First-principles data

With DFT (PBE), we obtain for AlGa2Sb3 [I-4m2] an elastic modulus C33 of 73.32 GPa, an elastic modulus C44 of 36.25 GPa, a Poisson's ratio (Voigt–Reuss–Hill average) of 0.235, an empirically predicted hardness H_V of 4.396 GPa, a polycrystalline longitudinal sound velocity of 4.174 km s⁻¹ and a polycrystalline shear wave velocity of 2.455 km s⁻¹. Calculations on ordered Sn0.5Ge0.5C6 [R3m] with GFN1-xTB (tight binding) yield an elastic modulus C33 of 713.8 GPa, an elastic modulus C44 of 94.67 GPa, a Poisson's ratio (Voigt–Reuss–Hill average) of 0.274, a polycrystalline longitudinal sound velocity of 10.44 km s⁻¹, a polycrystalline shear wave velocity of 5.826 km s⁻¹ and a Debye temperature from elastic constants of 986.8 K. Calculations on Ca2CsI6Rb [P4/mmm] with DFT (PBEsol) yield an elastic modulus C33 of 38.36 GPa and an elastic modulus C44 of 5.33 GPa. With DFT (PBE), we obtain for alpha-quartz SiO2 [P3221] an elastic modulus C33 of 88.38 GPa, an elastic modulus C44 of 53.43 GPa, a polycrystalline longitudinal sound velocity of 5.948 km s⁻¹, a polycrystalline shear wave velocity of 4.128 km s⁻¹ and a Debye temperature from elastic constants of 562.2 K. As measured, it has a C33 of 105.75 GPa (α-quartz, single crystal, constant electric field), a C44 of 57.9 GPa (quartz, single crystal, 293 K), a longitudinal speed of sound of 6000 m/s (quartz, average over directions), a transverse speed of sound of 4.09 km/s (295 K, Voigt-Reuss-Hill average of measured elastic constants) and a Debye temperature of 586 K (quartz, single crystal). With GFN1-xTB (tight binding), we obtain for C4Ge2Si5Sn [P3m1] an elastic modulus C33 of 266.6 GPa and an elastic modulus C44 of 39.79 GPa. With DFT (PBEsol), we obtain for Pb3SSeTe [P3m1] an elastic modulus C33 of 73.52 GPa, an elastic modulus C44 of 47.36 GPa, a Poisson's ratio (Voigt–Reuss–Hill average) of 0.262, a polycrystalline longitudinal sound velocity of 3.338 km s⁻¹, a polycrystalline shear wave velocity of 1.895 km s⁻¹ and a Debye temperature from elastic constants of 204.1 K. With DFT (PBEsol), we obtain for Al3O6Sc [R-3] an elastic modulus C33 of 306.1 GPa and an elastic modulus C44 of 80.57 GPa. Calculations on Cd3HgS2Se2 [P3m1] with DFT (PBEsol) yield an elastic modulus C33 of 87.81 GPa, an elastic modulus C44 of 13.38 GPa, a Poisson's ratio (Voigt–Reuss–Hill average) of 0.370, a polycrystalline longitudinal sound velocity of 3.615 km s⁻¹, a polycrystalline shear wave velocity of 1.640 km s⁻¹ and a Debye temperature from elastic constants of 184.3 K.